As measured, Sr2InTaO6 (P21/c) has a band gap of 3.84 eV (powder, diffuse reflectance). monoclinic Sr$_2$InTaO$_6$ (strontium indium tantalum oxide) (C2/m) was studied in M05, where its calculated largest gap near E$_F$ equals 6.647 eV and its calculated energy gap between occupied and unoccupied states equals 6.647 eV.

In experiments on undoped Sr3Ti2O7 (I4/mmm), the band gap is 3.44 eV (powder, 295 K, diffuse reflectance). Indium substituting for titanium in Ruddlesden–Popper Sr$_3$Ti$_2$O$_7$ (I4/mmm) (substituted fraction x = 1/8) was studied in r2SCAN meta-GGA, where its calculated largest gap near E$_F$ equals 2.312 eV and its calculated energy gap between occupied and unoccupied states equals 0.000 eV.

A neutral cadmium interstitial in trigonal CdHg$_2$Zn$_3$S$_6$ (cadmium mercury zinc sulfide) (P3m1) (periodic cell with 48 atoms) was studied in HSE06 hybrid DFT, where its calculated largest gap near E$_F$ equals 0.813 eV and its calculated energy gap between occupied and unoccupied states equals 0.813 eV.

Measurements on GeI2 (P-3m1) find a band gap of 2.59 eV (optical measurement). Within DD-r²SCANH, rhombohedral germanium diiodide (R-3m) is found to have a calculated largest gap near E$_F$ of 2.825 eV and a calculated energy gap between occupied and unoccupied states of 2.825 eV.

Experiment gives FeSi2 (Cmce) a band gap of 0.87 eV (direct, optical absorption). Within GW (G₀W₀@PBEsol), β-iron disilicide is found to have a calculated largest gap near E$_F$ of 1.011 eV and a calculated energy gap between occupied and unoccupied states of 1.011 eV.

A neutral Al vacancy (site 4 of 6) in Al8As3Sb5 (Pm) (64-atom cell) was studied in HSE06 hybrid DFT, where its calculated largest gap near E$_F$ equals 0.838 eV, its net μ$_{spin}$ per cell equals 1 μB and its highest spin magnetic moment among all atomic sites equals 0.326 μB.

Experiment gives undoped SiO2 (phase not stated) a band gap of 9.0 eV (300 K). Silver substituting for silicon (site 1 of 2) in orthorhombic silica (Ibam) (substituted fraction x = 1/18) was studied in B1WC, where its calculated largest gap near E$_F$ equals 4.498 eV, its calculated energy gap between occupied and unoccupied states equals 1.397 eV, its net μ$_{spin}$ per cell equals 1 μB and its highest spin magnetic moment among all atomic sites equals 0.180 μB.

Within B1WC, a neutral S vacancy in MgPbSSe (P2/m) (32-atom cell) is found to have a calculated largest gap near E$_F$ of 1.196 eV and a calculated energy gap between occupied and unoccupied states of 1.196 eV.

Measurements on undoped Al2O3 (sapphire, R-3c) find a band gap of 9.0 eV (300 K). Within HSE06 hybrid DFT, tellurium substituting for aluminum in Rh2O3(II)-type alumina (6.25% Te doping) is found to have a calculated largest gap near E$_F$ of 2.395 eV, a calculated energy gap between occupied and unoccupied states of 1.870 eV, a net μ$_{spin}$ per cell of 1 μB and a highest spin magnetic moment among all atomic sites of 0.214 μB.

Boron substituting for gallium (site 2 of 3) in tetragonal In$_2$Ga$_5$Sb$_7$ (indium gallium antimonide) (I-4m2) (substituted fraction x = 1/10) was studied in HSE06 hybrid DFT, where its calculated largest gap near E$_F$ equals 0.502 eV and its calculated energy gap between occupied and unoccupied states equals 0.502 eV.

As measured, undoped GeS2 (amorphous) has an optical gap of 3.07 eV. Within GW (G₀W₀@PBEsol), Sn substituting for Ge in GeS2 (P42/nmc) (1 in 8) is found to have a calculated largest gap near E$_F$ of 2.379 eV and a calculated energy gap between occupied and unoccupied states of 2.379 eV.

In the lab, BaBiSe3 (orthorhombic BaBiSe3 type, P212121) shows a band gap of 0.9 eV (powder, 300 K, diffuse reflectance). Within DFT (PBEsol), triclinic BaBiSe$_3$ (barium bismuth selenide) (P-1) is found to have a calculated largest gap near E$_F$ of 0.935 eV and a calculated energy gap between occupied and unoccupied states of 0.935 eV.